Simulation summary

When HfO2 (Pa-3, #205) is calculated with r2SCAN, the magnetic moment per atom is 0.00 μB/atom. When LiAgHgSnS4 (I-4, #82) is calculated with HSE06, the calculated bandgap is 1.89 eV. We ran r2SCAN+rVV10 on a neutral missing Cd atom in HgCd3Zn2Te2Se4 (P-4m2, #115) and found that its change in net spin moment caused by a single vacancy is 0.00 μB. We ran r2SCAN+rVV10 on NiTe3 (P-3m1, #164) and found that its cell volume per atom is 24.7 Å3/atom. When Rb2S (P63/mmc, #194) is calculated with HSE06+D3, the magnetic moment per atom is 0.00 μB/atom. When Sb4Te7 (R-3m, #166) is calculated with r2SCAN+D4, the formation energy per atom is -0.07 eV per atom. We ran r2SCAN on a neutral missing N atom in Ca3N2 (R-3c, #167) (nitrogen chemical potential at its upper limit) and found that its E_form is 2.44 eV. When ZnSc3InGa4TiO15 (C2) is calculated with r2SCAN, the formation energy per atom is -2.70 eV per atom. When Sc6Os6Ga17 (Fm-3m, #225) is calculated with r2SCAN, the magnetic moment per atom is 0.00 μB/atom. We ran r2SCAN+D4 on AlMo3Si2ON8H3 (Cm, #8) and found that its ρ_calc is 4.84 g/cm3 and its energy relative to competing phases is 20 meV per atom. When Hf4TlPbB6 (P3m1, #156) is calculated with r2SCAN, the K_0 is 127 GPa. When a neutral missing Be atom in BaBeTe2 (I-42d, #122) (beryllium chemical potential at its upper limit) is calculated with r2SCAN, the E_form is 1.13 eV. When the (010) surface of LiHTeO4 (Pc) is calculated with r2SCAN+D4, the surface formation energy is 0.56 J/m². We ran HSE06 on TlAgW2O8 (P2/c, #13) and found that its calculated smallest direct gap is 3.06 eV and its ρ_calc is 8.50 g/cm3. When Rh2(TeO3)3 (Pnma) is calculated with r2SCAN, the cell volume per atom is 13.2 Å3/atom. We ran r2SCAN+D4 on GaTeI (Pnnm, #58) and found that its ρ_calc is 5.06 g/cm3 and its energy relative to competing phases is -29 meV per atom. Experimentally, GaTeI (phase not stated) has a density of 4.75 g/cm³. We ran r2SCANh on TlAgZn7Be7S16 (Cm, #8) and found that its calculated bandgap is 1.55 eV. When GaHfOSe2 (R3m, #160) is calculated with r2SCAN, the K_0 is 28 GPa. When In3W2Te3Se4 (P-6, #174) is calculated with r2SCAN+rVV10, the formation energy per atom is -0.41 eV per atom. We ran r2SCAN on Pd2Cu9Au2Zn3Sb2 (P4mm) and found that its magnetic moment per atom is 0.00 μB/atom. We ran r2SCAN+rVV10 on Tl2WO6 (P2/c, #13) and found that its formation energy per atom is -1.49 eV per atom. When the (20-21) surface of ThFe3Hg2 (P6/mmm) is calculated with r2SCAN (remark: perhaps lowered by a distortion), the surface formation energy is 0.87 J/m². When CsAlSe2 (C2/c, #15) is calculated with r2SCAN, the cell volume per atom is 32.2 Å3/atom. When Ba2Ac2GeS3 (Pmma) is calculated with r2SCAN+rVV10, the magnetic moment per atom is 0.00 μB/atom. When Mn5O8 (P63mc) is calculated with r2SCAN+U, the cell volume per atom is 10.8 Å3/atom. When Mn5O8 (C2/m) is measured, the volume is 10.42 Å³/atom (diffraction). We ran r2SCAN on Ca5Pd2Ga (I4/mcm, #140) and found that its formation energy per atom is -0.56 eV per atom. When Sc5Te6Se2 (C2/m) is calculated with r2SCAN+rVV10, the electronic density of states at the Fermi level N(E_F) is 0.284 per eV per atom. When DyRuSi2 (Pbcm, #57) is calculated with r2SCAN (remark: 4f moments left out), the magnetic moment per atom is 0.00 μB/atom. When Sc3Rh2Au2 (I4/mmm, #139) is calculated with r2SCAN, the K_0 is 141 GPa. We ran r2SCAN+rVV10 on scheelite-type PuGeO4 and found that its shear modulus is 76 GPa and its tensile modulus is 203 GPa. When Pb12O17 (P2/m) is calculated with r2SCAN, the formation energy per atom is -1.12 eV per atom. We ran HSE06 on NdCuO3 (C2/m) (remark: 4f levels left out) and found that its calculated bandgap is 2.59 eV.